Calculated properties

DFT (PBEsol) predicts that TiRuGe (space group P-6m2) has a formation energy of -0.53 eV/atom.

evGW0@PBEsol gives S₂Te (space group No. 5) (biaxially strained by +3.6% in the (100) plane) a calculated smallest direct gap of 1.623 eV.

r²SCANh predicts that CsRhS2 (space group R-3m) has a calculated band gap of 1.96 eV.

r²SCAN+rVV10 predicts that Bi₂GeTe₄ (space group No. 166) has a volume of 32.5 Å³/atom. In the lab, Bi2GeTe4 (R-3m) shows a volume of 29.61 Å³/atom (diffraction).

DFT (PBEsol) predicts that BiCuFSr (space group No. 129) has a volume of 21.2 Å³/atom.

TM predicts that LaMnGe (space group P4/nmm) has a density of states within about 0.2 eV of the Fermi level of 0.742 states/eV per atom, a spin polarisation near the Fermi level of -71.92 % and a largest spin moment on one atom of 2.159 μB. Experiment gives LaMnGe (P4/nmm) an ordered moment of 2.41 μB (for Mn, 280 K, neutron powder diffraction).

DFT (PBEsol) predicts that LuRuSn (space group P4/nmm) has a lowest optical phonon at the zone centre (negative if imaginary) of 78.75 cm⁻¹, a resistivity from phonons at 300 K (in the basal plane) of 27.72 μΩ cm, a resistivity from phonons at 300 K (along c) of 43.61 μΩ cm, an electron-phonon coupling constant λ of 0.337 and an electrons' mean free path at 300 K of 5.989 nm.

DFT (PBEsol) predicts that GeMg₂Se₆Si (space group No. 146) (remark: doubtful: the gap is so narrow that the bands may be inverted) has an electron effective mass of 0.30 m_e.